Computed values

Within GGA-PBEsol, trinickel silicide (Ni₃Si) (space group Pm3̄m, No. 221) is found to have a density of states within about 0.2 eV of the Fermi level of 0.552 states/eV per atom and a mean Fermi velocity of 1.506 10⁵ m/s.
InPbSb (space group P63mc) (-1.5% biaxial strain in the (0001) plane) was studied in GGA-PBEsol, where its theoretical band gap equals 0.00 eV.
Y₄BSeS₂ (space group P2/m, No. 10) was studied in HISS, where its density of states within about 0.4 eV of the Fermi level equals 0.220 states/eV per atom.
nevskite (bismuth monoselenide) (space group P3̄m1, No. 164) (+0.75% strain applied along the [11̄00] axis) was studied in GFN1-xTB (tight binding), where its volume equals 26.7 Å³/atom. In experiments on unstrained BiSe (Fm-3m), the volume is 26.87 Å³/atom (diffraction).
Within LDA, SrMgBi₄O₈ (space group Cm, No. 8) (remark: doubtful: it includes the strain energy of another functional's geometry) is found to have an energy of formation of -1.81 eV/atom.
NaSr₂Ca₂B₃N₆ (space group Fmmm, No. 69) was studied in rev-vdW-DF2, where its energy of formation equals -1.24 eV/atom.
Within r²SCAN, Nb₂Si (space group I4/mcm, No. 140) is found to have a density of states within about 0.2 eV of the Fermi level of 0.637 states/eV per atom.
SrMgZn₂Ga₂ (space group P3̄m1, No. 164) (lattice fixed to that of SrMgAg₂Ga₂) was studied in LDA, where its density of states within about 0.2 eV of the Fermi level equals 0.433 states/eV per atom.
Co₅PdNi₂ (space group R3m, No. 160) was studied in GGA-PBEsol, where its volume equals 11.1 Å³/atom.
Ga₆NP₄As (space group P3m1, No. 156) was studied in GFN1-xTB (tight binding), where its elastic constant C44 equals 28.98 GPa, its Poisson's ratio (Hill average) equals 0.281, its Vickers hardness (empirical estimate) equals 5.329 GPa, its longitudinal speed of sound in a polycrystal equals 5.309 km/s, its transverse speed of sound in a polycrystal equals 2.929 km/s and its elastic Debye temperature equals 350.9 K.
BaPdBi₂ (space group Cmcm, No. 63) was studied in PET-OMat-S (machine-learned potential), where its shear modulus (Hill average) equals 12.64 GPa, its Young's modulus (Hill average) equals 34.59 GPa, its Poisson's ratio (Hill average) equals 0.368, its longitudinal speed of sound in a polycrystal equals 2.656 km/s, its transverse speed of sound in a polycrystal equals 1.212 km/s and its elastic Debye temperature equals 128.2 K.
Within HSE, Co₂Ag₂Cu₃ (space group I4mm, No. 107) is found to have a net moment of 0.63 μB/atom.
MnSe (space group P-3m1) (+2% biaxial strain in the (0001) plane) was studied in TPSSh, where its onset of strong absorption (10 per μm) equals 2.947 eV, its reflectance at 589 nm equals 21.56 %, its refractive index at 589 nm equals 2.734, its extinction coefficient at 589 nm equals 0.000, its refractive index at 193 nm equals 2.215 and its extinction coefficient at 193 nm equals 1.191. Experiment gives unstrained MnSe (Fm-3m) a refractive index of 3.12 (at 589 nm).
LaGdNi4Ga2 (space group P-6m2) was studied in GGA-PBEsol, where its transverse speed of sound in a polycrystal equals 2.150 km/s and its elastic Debye temperature equals 279.3 K.
Within PET-MAD-S 1.6 (machine-learned potential), cubic stannous telluride (uniaxial [001] strain of -2.4%, laterally clamped) is found to have an energy relative to the unstrained cell of 6.395 meV/atom and a uniaxial stress, positive in tension of -2.744 GPa.
Within r²SCAN, TiTa2Al2 (space group P4/mbm) is found to have a volume of 16.8 Å³/atom.
Within r2SCAN-L, Mg₄SSe₂Te (space group I4̄2m, No. 121) is found to have a mean electron mass of 0.24 m_e.
TiNbN₂ (space group P4/mmm, No. 123) (under biaxial strain of -1.6% in the (001) plane) was studied in PET-MAD-S 1.6 (machine-learned potential), where its energy relative to the unstrained cell equals 10.99 meV/atom and its mean in-plane stress, positive in tension equals -11.26 GPa.
Sc₂LiGa₂ (space group P4/mbm, No. 127) was studied in SCAN, where its density of states within about 0.2 eV of the Fermi level equals 0.719 states/eV per atom.
HfSn₃O₈ (space group P2, No. 3) was studied in r²SCAN, where its volume equals 12.0 Å³/atom.
Within G0W0+BSE, tetraiodomethane (CI₄) (space group I4̄2m, No. 121) is found to have a binding energy of the lowest direct exciton of 0.798 eV, a reflectance at 589 nm of 12.01 % and a refractive index at 589 nm of 2.061.
Al3Cu4 (space group I4/mmm) was studied in MACE-MPA-0 (machine-learned potential), where its energy of formation equals -0.15 eV/atom.
Within vdW-DF2, L12 PdCu3 (space group Pm-3m) is found to have a density of states within about 0.2 eV of the Fermi level of 0.370 states/eV per atom and a mean Fermi velocity of 7.274 10⁵ m/s.
Within vdW-DF2, HgZn₄S₃Se₂ (space group Imm2, No. 44) is found to have a hole mass (harmonic mean over directions) of 0.242 m_e.
TiAu₂Zn (space group P4/mmm, No. 123) was studied in GGA-PBEsol, where its density of states within about 0.2 eV of the Fermi level equals 0.709 states/eV per atom, its mean Fermi velocity equals 4.784 10⁵ m/s, its spin polarisation near the Fermi level equals 6.74 %, its shear modulus (Hill average) equals 40.37 GPa, its Young's modulus (Hill average) equals 110.6 GPa and its elastic constant C11 equals 155.1 GPa.
MgAgAlSe₃ (space group Cm, No. 8) was studied in GGA-PBEsol, where its mean electron mass equals 0.14 m_e.
Within GGA-PBEsol, Rh7Sn3 (space group C2/m) (-1.5% uniaxial strain along [010]) is found to have a density of states within about 0.2 eV of the Fermi level of 0.651 states/eV per atom, an energy relative to the unstrained cell of 1.961 meV/atom and a uniaxial stress, positive in tension of -2.585 GPa.
VNi2Si (space group P21/m) (at 5 GPa) was studied in r²SCAN, where its lattice constant a equals 4.871 Å, its lattice constant b equals 3.710 Å, its lattice constant c equals 5.141 Å, its density equals 7.284 g/cm³, its mean distance to the nearest neighbour equals 2.326 Å and its shortest distance from Ni to its first shell of neighbours equals 2.242 Å.
Ca₂FeRu₃Si₂P₂ (space group Iba2, No. 45) was studied in r²SCAN, where its density equals 5.807 g/cm³, its mean distance to the nearest neighbour equals 2.439 Å, its lattice constant a equals 5.742 Å, its lattice constant b equals 11.48 Å and its lattice constant c equals 9.673 Å.
LaMnTiGe₂ (space group I4̄m2, No. 119) was studied in GGA-PBEsol, where its density of states within about 0.2 eV of the Fermi level equals 0.621 states/eV per atom, its spin polarisation near the Fermi level equals -40.59 %, its largest spin moment on one atom equals 2.361 μB, its magnetocrystalline anisotropy (positive for an easy axis) equals 0.037 meV/atom, its magnetocrystalline anisotropy per volume (positive for an easy axis) equals 0.320 MJ/m³ and its orbital moment of the most magnetic element equals 0.024 μB.
CsK₅P₂ (space group P3m1, No. 156) was studied in rev-vdW-DF2 (remark: doubtful: it includes the strain energy of another functional's geometry), where its energy of formation equals -0.27 eV/atom.
RuCo₆Ag₃ (space group P3m1, No. 156) (+3.6% strain applied along the [11̄00] axis) was studied in GGA-PBEsol, where its density of states within about 0.2 eV of the Fermi level equals 0.820 states/eV per atom, its spin polarisation near the Fermi level equals -37.62 %, its largest spin moment on one atom equals 1.767 μB, its energy relative to the unstrained cell equals 11.58 meV/atom and its uniaxial stress, positive in tension equals 7.873 GPa.